At the PET-OMAD-S (machine-learned potential) level, tetragonal B2AsBi [P-4m2, No. 115] shows a V/N of 16.6 Å³/atom. At the DFT-LDA level, cubic Ti-W compound TiW3 [Fm-3m, No. 225] shows a V/N of 15.1 Å³/atom. At the PET-OMat-S (machine-learned potential) level, tetragonal Fe-Cu-Ga compound FeCu2Ga4 [I4/mmm, No. 139] (with the lattice vectors of FeCu2Al4) (remark: without LO-TO splitting) shows a highest phonon wavenumber at q = 0 (without LO–TO splitting) of 285 1/cm. According to DFT (PBEsol), orthorhombic Ir-Pt compound Ir5Pt [Cmmm, No. 65] (+2% isotropic strain within the (001) plane) has a V/N of 14.5 Å³/atom. At the r2SCAN meta-GGA level, K3OI [Pm-3m] (remark: without LO-TO splitting) shows a highest phonon wavenumber at q = 0 (without LO–TO splitting) of 219 1/cm. According to DFT (PBEsol), tetragonal cobalt aluminum germanide Co5Al4Ge [P4/mmm, No. 123] (uniaxially strained by -0.5% along [001]) (remark: without LO-TO splitting) has a highest phonon wavenumber at q = 0 (without LO–TO splitting) of 405 1/cm. According to r2SCAN meta-GGA, RuPt3 [Cmmm] has a V/N of 14.8 Å³/atom. At the DFT (PBEsol) level, tetragonal Tl2TeCl2Br4 [I4/m, No. 87] shows a hole effective mass (harmonic mean over directions) of 2.435 mₑ. According to r2SCAN meta-GGA, orthorhombic Au2GeTe3 [Imm2, No. 44] has an E_form of -0.03 eV/atom. At the r2SCAN meta-GGA level, tetragonal magnesium aluminum selenide MgAl2Se4 [I-42m, No. 121] shows a computed direct gap Eg,dir of 2.778 eV. At the DFT (PBEsol) level, tetragonal scandium aluminum nitride Sc2AlN3 [I4/mmm, No. 139] (at 4.5 GPa) (remark: doubtful: the gap is so narrow that the bands may be crossed or inverted) shows a computed energy gap of 0.12 eV. At the r2SCAN+D3(BJ) level, trigonal calcium osmium oxide Ca2OsO6 [P-3, No. 147] shows a hole effective mass (harmonic mean over directions) of 2.235 mₑ. At the r2SCAN meta-GGA level, MgCdO2 [R3m] shows a relative total energy (R-3m phase taken as zero) of 96.64 meV atom⁻¹. According to DFT (PBEsol), Sb3AlN3As [Pm] has a V/N of 18.2 Å³/atom. At the DFT (PBEsol) level, monoclinic SnCaNa2STe3 [Cm, No. 8] (+3% isotropic strain within the (100) plane) (remark: doubtful) shows a mean high-frequency relative permittivity of 5.121 and a polarization-averaged long-wavelength refractive index of 2.263. According to DFT (PBEsol), tetragonal Al4PAsSb2 [I-42m, No. 121] has an E_form of -0.27 eV/atom. According to MACE-MPA-0 (machine-learned potential), trigonal La3As2Bi [P-3m1, No. 164] has a C44 of 46.17 GPa, a ν_VRH of 0.241, a polycrystalline longitudinal sound velocity of 3.864 km/s, a transverse wave speed cT in a polycrystalline solid of 2.258 km/s and a θD from elastic constants of 234.9 K. At the EAM (force field) level, tetragonal Ti-Pt compound Ti5Pt3 [P-4m2, No. 115] shows a Voigt–Reuss–Hill shear modulus of 33.16 GPa, a polycrystalline Young's modulus (Hill) of 92.77 GPa, a C11 of 258.6 GPa, a C12 of 90.71 GPa, a C13 of 101.5 GPa and a C33 of 273.4 GPa. At the r2SCAN meta-GGA level, monoclinic cadmium lead tin sulfide Cd3PbSn2S6 [Pm, No. 6] (remark: doubtful: the gap is so narrow that the bands may be inverted) shows an effective mass of electrons of 0.31 mₑ. According to r2SCAN meta-GGA, rhombohedral palladium nickel germanide PdNi2Ge4 [R-3m, No. 166] (+3% isotropic strain within the (0001) plane) has a computed energy gap of 0.00 eV. According to PET-OMAD-S (machine-learned potential), tetragonal AlAg2BSe4 [I-4, No. 82] has an E_form of -0.31 eV/atom. According to LAK, HfNb3S6 [R-3] has a V/N of 22.5 Å³/atom. At the rVV10 level, monoclinic hafnium zirconium titanium selenide Hf2ZrTiSe8 [C2/m, No. 12] shows a lowest zone-center optical phonon frequency (negative if imaginary) of -33.23 1/cm. At the DFT-LDA level, XA-type CoFe2Si shows a V/N of 10.3 Å³/atom. At the DFT (PBEsol) level, Cd8S2Te3Se3 [P1] shows a highest Γ-point phonon frequency of the simulation cell of 266.2 1/cm, an energy relative to the composition-weighted average of Cd4SSe3 and Cd4STe3 in their Pmn21 forms of 5.188 meV atom⁻¹ and a hole effective mass (harmonic mean over directions) of 0.196 mₑ. At the HSE06 hybrid DFT level, PtCuAgSb [F-43m] (remark: doubtful: the cell is unstable against strain in DFT) shows a C11 of 113.6 GPa, a C12 of 129.8 GPa and a C44 of 34.68 GPa. According to rVV10, monoclinic PtSeS [P2/m, No. 10] has a mass per unit volume of 7.951 g/cc, an average distance from each atom to its closest neighbor of 2.470 Å, a length of lattice vector a of 6.394 Å, a b-axis lattice constant of 3.694 Å, a lattice parameter c of 11.00 Å and a β angle of the conventional unit cell of 100.2 degrees. At the HISS+SOC level, CsK4CuO2S [P4/mmm] shows a computed direct gap Eg,dir of 3.241 eV, a hole effective mass (harmonic mean over directions) of 3.423 mₑ, a Voigt–Reuss–Hill shear modulus of 11.89 GPa, a polycrystalline Young's modulus (Hill) of 31.22 GPa, a C11 of 48.66 GPa and a C12 of 11.99 GPa. At the HSE06 hybrid DFT level, A15 V3Ga [Pm-3n] (+1.8% shear strain between [110] and [001]) (remark: doubtful: the cells may differ in a second way, such as a distortion that only some of them made, so their differences needn't come from the stated change) shows a DOS near EF (about ±0.2 eV) of 1.198 states/eV per atom, an energy relative to the unstrained structure of -0.346 meV atom⁻¹ and a σ_shear of -0.733 GPa. According to rVV10, alpha-GeSe [Pnma, No. 62] (-1.5% isotropic strain within the (001) plane) (remark: without LO-TO splitting) has a highest phonon wavenumber at q = 0 (without LO–TO splitting) of 215 1/cm. In the lab, unstrained GeSe (gamma, hexagonal layered, P63mc) shows a highest zone-centre phonon of 269 cm⁻¹ (Raman spectroscopy). According to rMS-RPBEl, eta-AuSn4 [Ccce] (+1.6% uniaxial strain along [001]) has a DOS near EF (about ±0.2 eV) of 0.439 states/eV per atom. At the r2SCAN meta-GGA level, monoclinic Sr2N2Cl [C2/c, No. 15] shows a shortest N–neighbor distance in the first coordination shell of 1.314 Å and a longest center-to-vertex distance in the N coordination polyhedron of 1.314 Å.